Calculated properties

According to rVV10, ordered WSe0.5Te1.5 (space group No. 26) has a ΔE_f of -0.1 eV atom⁻¹.
According to PBEsol, the Y2ZrZn3 (10-10) surface (space group No. 164) (film thickness 4.2 Å) has a surface energy γ of 1.4 J/m^2.
According to r²SCAN, a neutral P vacancy (site 3 of 4) in In5NP4 (space group Cm) (30-atom cell) (remark: doubtful: the moment doesn't fit the electron count, so bands are partly filled on this k-mesh) has a net μ_spin per cell of 0.556 Bohr magnetons and a highest spin moment of any atom of 0.035 Bohr magnetons.
At the HLE16 level, the K_La defect in LiLa2FeO6 (space group No. 148) (1/8 substitution) (remark: not the ground state) shows a theoretical largest gap near E_F of 0.724 eV and a theoretical gap between the highest occupied and lowest unoccupied levels of 0.000 eV.
At the r²SCAN level, the ordered MgS0.5Se0.5 (110) surface (space group No. 122) (film thickness 6.1 Å) shows a surface energy γ of 0.6 J/m^2.
According to r²SCAN, the In_Nb defect (5-fold site) in Ba2Nb5O9 (space group No. 123) (1/10 substitution) has a density of states within about 0.4 eV of the Fermi energy of 0.202 states/eV per atom.
At the r²SCAN level, the Sc_Al (q = 0) defect (site 1 of 2) in Sc5Al3 (space group No. 123) (calculated in a cell of 32 atoms) shows a mean outward NN displacement Δr around the defect of 0.080 Å and a maximum atomic displacement in the host lattice of 0.182 Å.
According to PBEsol, CoPt (space group No. 164) has an a-axis length of 2.661 Å, a c-axis lattice parameter of 8.540 Å, a calculated density of 16.11 g/cm3, an avg. NN distance r_NN of 2.505 Å and a minimum nearest-neighbour distance of 2.397 Å. Experiment gives CoPt (P4/mmm) a density of 15.5 g/cm³ (equiatomic permanent-magnet alloy).
At the PBEsol level, the P_i (q = 0) defect in YbP (space group No. 225) (ytterbium-rich, 32 atoms/cell) shows a defect formation enthalpy ΔH_f of 2.3 eV.
According to optPBE-vdW, Y2VIr3 (space group No. 166) has a density of states within about 0.4 eV of the Fermi energy of 0.623 states/eV per atom.
At the r²SCAN level, the Bi_Ta defect in M'-YTaO4 (space group No. 13) (1/4 substitution) shows a theoretical largest gap near E_F of 2.737 eV and a theoretical gap between the highest occupied and lowest unoccupied levels of 2.737 eV. Measurements on YTaO4 (P2/c) find an optical gap of 5.1 eV (at an unstated temperature, from absorption and luminescence, on a powder).
According to HSE06, the YRu4Sn6 (001) surface (space group No. 121) (film thickness 14.7 Å) has a WF of 4.7 eV.
According to N12, the V_Al (q = 0) defect (site 2 of 4) in Al6As5Sb (space group No. 25) (pure-element reservoirs, 48-atom supercell) (remark: doubtful: it includes the strain energy of another functional's geometry) has a defect formation enthalpy ΔH_f of 3.7 eV.
At the WC level, the (11-20) surface of Na2Nb2Se3S (space group P3m1) (5.2 Å film) shows an ionization energy of 4.3 eV.
At the vdW-DF-cx level, ordered Mg0.2Zn0.8Sc (space group No. 123) (remark: doubtful: it includes the strain energy of another functional's geometry) shows a ΔE_f of -0.3 eV atom⁻¹.
At the r²SCAN level, the Pd_Ag defect (site 3 of 3) in Ag3Cu3Al (space group No. 160) (1/12 substitution) shows a substitution energy of -0.5 eV.